Calculated properties

Formula	Space group	Case	experiment	Functional	Atomic volume [Å³/atom]
H-type lanthanum disilicate	No. 2	-1.5% uniaxial deformation along [010]	unstrained La2Si2O7 (P-1): volume 13.17 Å³/atom (diffraction)	r2SCAN meta-GGA	13.1
hexagonal lithium peroxide	No. 194	-4.5% (10-10) biaxial strain	unstrained LiO (P63/mmc): volume 8.47 Å³/atom (diffraction)	PET-MAD-S 1.6 (machine-learned potential)	7.3
HoSe2Tl	No. 166	-	-	r2SCAN meta-GGA	28.9
Ti3Sn	Cmcm	-3% biaxial strain in the (001) plane	-	OFR2	16.8